Calculated properties

Crystal  Symmetry  System  Functional  Remark  Result  experimental value
WRuCo2 intermetallic  I-4m2, No. 119  -  HSE12s  doubtful  cell volume per atom 13 Å^3/atom  -
YScAu intermetallic  I4mm, No. 107  -  PBEsol  -  cell volume per atom 23 Å^3/atom  -
Se2F  C2/m  -  r2SCAN+D3(BJ)  -  enthalpy of formation -0.6 eV per atom  -
La2Ir intermetallic  P-3m1, No. 164  -  rev-vdW-DF2  -  enthalpy of formation -0.6 eV per atom  -
HfZr3Sn2N2 (hafnium zirconium tin nitride)  P3m1, No. 156  -  PBEsol  -  cell volume per atom 17 Å^3/atom  -
MgSnN2 (magnesium tin nitride)  I-42d, No. 122  -  r2SCANh  -  calculated smallest valence-to-conduction band gap at the same k-point 2.170 eV  MgSnN2 (alloy, Fm-3m): band gap = 2.3 eV
Zr4PdAg intermetallic  Cmmm, No. 65  -  HSE06  -  K0 118 GPa  -
Sc6CoNi3Zn2 intermetallic  I4mm, No. 107  biaxial ε∥ = -0.8%, (001) plane  MACE-MPA-0 (machine-learned potential)  -  strain energy Es 1.015 meV per atom; mean in-plane stress σ∥ (positive = tensile) -1.218 GPa  -
SrHfP2 (strontium hafnium phosphide)  R-3m, No. 166  -  PBEsol  -  lowest optical-branch frequency at the BZ center (negative for an imaginary mode) 107.3 cm⁻¹; phonon resistivity ρph perpendicular to c at room temperature 29.55 μΩ-cm; c-axis resistivity due to electron-phonon scattering at room temperature 38.20 μΩ-cm; EPC constant λ 0.175; electron mean free path at room temperature 15.07 nm  -
Mg2Hg2Se3S  Pm, No. 6  -  M06-SX  -  calculated VBM–CBM gap 1.7 eV  -
YNi2GeP  I4mm  on the lattice of YRu2GeP  HSE12s  -  N(E) within ~0.2 eV of EF 0.326 states/eV per atom  -
TaWTiC3 (tantalum tungsten titanium carbide)  R3, No. 146  -  r2SCAN  -  cell volume per atom 11 Å^3/atom  -